DFT results

Gd2S3-type Sc<sub>2</sub>O<sub>3</sub> (Pnma, #62) by r2SCAN => K<sub>0</sub> 181 GPa; vs lab value: Sc2O3 (Ia-3): bulk modulus 189 GPa (powder, equation of state)
ordered SnS<sub>1.5</sub>Te<sub>0.5</sub>, neutral missing tin atom (next to 5 S and 1 Te) in a sheet, 36-site supercell by r2SCAN => separation of the outermost nuclei along the surface normal 3.836 Å, mean radial displacement of the defect's first coordination shell (positive outward) -0.288 Å, largest atomic shift in the host crystal 2.481 Å